Calculations on CsYSn2O6 (P4/mmm) with PET-OMat-S (machine-learned potential) yield a min. optical phonon freq. at Γ (imag. as negative) of -150.6 cm-1.
Calculations on LiPdGa2 (Fm-3m) with LAK yield a V/N of 15.0 Å³/atom. Experimentally, it has a volume of 13.87 Å³/atom (diffraction).
With PBE+D3, we obtain for Bi1 S6 Sb3 (Cm) a ΔH$_{f}$ of -0.31 eV per atom.
With r2SCAN, we obtain for O6 Sb2 W1 (Aea2) a hole effective mass m$_{h}$* harmonically averaged over directions of 1.860 m0.
With PBEsol, we obtain for Pb1 S1 Se1 Sn1 (Pmm2) a G$_{VRH}$ of 24.68 GPa, an aggregate Young's modulus Y (VRH) of 63.15 GPa, an isotropic Poisson ratio (VRH) of 0.279, a longitudinal sound speed in the polycrystalline material of 3.434 km s⁻¹, a transverse sound velocity v$_{t}$ of the polycrystalline aggregate of 1.900 km s⁻¹ and a Debye temperature from elastic wave velocities of 211.3 K.
Calculations on B2 LiHg (keeping the LiIn lattice) with PBEsol yield a density of states N(E) averaged over approximately E$_{F}$ ± 0.2 eV of 0.313 states/eV per atom and an average band velocity magnitude at E$_{F}$ of 11.51 10⁵ m/s.
With PET-OMat-S (machine-learned potential), we obtain for As1 B2 Ga2 N3 (Pmm2) a ΔH$_{f}$ of -0.25 eV per atom.
With PBE, we obtain for ordered HgSe$_{0.4}$Te$_{0.6}$ (R3m) a min. optical phonon freq. at Γ (imag. as negative) of 15.71 cm-1.
With PET-MAD-S 1.6 (machine-learned potential), we obtain for Au4Li (R-3m) a G$_{VRH}$ of 23.20 GPa, an aggregate Young's modulus Y (VRH) of 64.71 GPa, a stiffness matrix element C11 of 161.1 GPa, a stiffness matrix element C12 of 103.0 GPa, a stiffness matrix element C13 of 71.61 GPa and a stiffness matrix element C33 of 127.1 GPa.
With PBEsol+D3(BJ), we obtain for a sheet of ordered In$_{0.5}$Ga$_{0.5}$S$_{0.5}$Se$_{0.5}$ (in-plane uniaxial ε = +4.8%, ⊥ shortest lattice translation) (remark: doubtful) an ionization potential (IP) of 6.04 eV.
With LDA, we obtain for Co3 Fe4 Mn1 (Im$\bar{3}$m) a net magnetization of 2.10 μ_B/atom.
Calculations on calcite LuBO$_{3}$ (R$\bar{3}$c) (+2% equibiaxial strain in (0001), other strain components zero) with r2SCAN yield a theoretical minimum direct energy gap of 5.929 eV.
With PBEsol, we obtain for OsSe2 (Pa-3) (-2.4% biaxial strain in the (001) plane) a density of states N(E) averaged over approximately E$_{F}$ ± 0.4 eV of 0.079 states/eV per atom and a mean in-plane stress (negative in compression) of -11.47 GPa.
Calculations on Al1 Mo1 N2 (P$\bar{3}$m1) (6 GPa) with PBE yield a density of states N(E) averaged over approximately E$_{F}$ ± 0.2 eV of 0.282 states/eV per atom and an average band velocity magnitude at E$_{F}$ of 6.458 10⁵ m/s.
Calculations on CrWVO6 (P-421m) (+2.4% biaxial strain in the (001) plane) with MACE-MPA-0 (machine-learned potential) yield a V/N of 11.5 Å³/atom.
Calculations on ordered W$_{0.75}$Mo$_{0.25}$ZrSi$_{2}$ (Pm) with PBEsol yield a mean distance between the zirconium site and the 7 closest atoms of 2.724 Å.
With PET-OMat-S (machine-learned potential), we obtain for Si7C3Ge4 (R3m) (-2% biaxial strain in the (0001) plane) a V/N of 15.9 Å³/atom.
With PBE, we obtain for Ga1 Si1 (I$\bar{4}$m2) a density of states N(E) averaged over approximately E$_{F}$ ± 0.2 eV of 0.454 states/eV per atom and an average band velocity magnitude at E$_{F}$ of 11.11 10⁵ m/s.
Calculations on TaSbO5 (I4mm) with r2SCAN yield a ρ$_{calc}$ of 4.926 g/cm³, a ⟨d$_{NN}$⟩ of 1.895 Å, an a-axis lattice constant of 5.287 Å, a c of 9.228 Å and a mean distance between the antimony site and the 5 closest atoms of 1.912 Å.
With LDA, we obtain for F2 Fe1 (P4$_{2}$/mnm) (-1% uniaxial strain parallel to [110]) (remark: not the ground state) a net magnetization of 1.33 μ_B/atom. Experiment gives F2 Fe1 (amorphous) a saturation moment per atom of 1.3 μB (film, approximate; saturated at high field, below 21 K, magnetization).
With PBE, we obtain for ordered Cd$_{0.25}$Zn$_{0.75}$S$_{0.5}$Se$_{0.5}$ (P3m1) (+1.2% uniaxial strain parallel to [1$\bar{1}$00]) an average lateral strain of -0.339 %.
With HSE06@PBE, we obtain for Ba1 N8 Si6 (Imm2) ((100)-plane biaxial strain: +1%) a theoretical band gap of 4.55 eV.
With PBEsol, we obtain for Ag1 F3 Hg2 (P$\bar{3}$m1) a ρ$_{calc}$ of 10.50 g/cm³, a ⟨d$_{NN}$⟩ of 2.512 Å, an a-axis lattice constant of 3.063 Å, a c of 11.02 Å and a mean distance between the mercury site and the 6 closest atoms of 2.619 Å.
Calculations on diamond (C) (8 GPa) with PBEsol yield a V/N of 5.5 Å³/atom. As measured, C (Fd-3m) at ambient pressure has a volume of 5.67 Å³/atom (303 K, diffraction).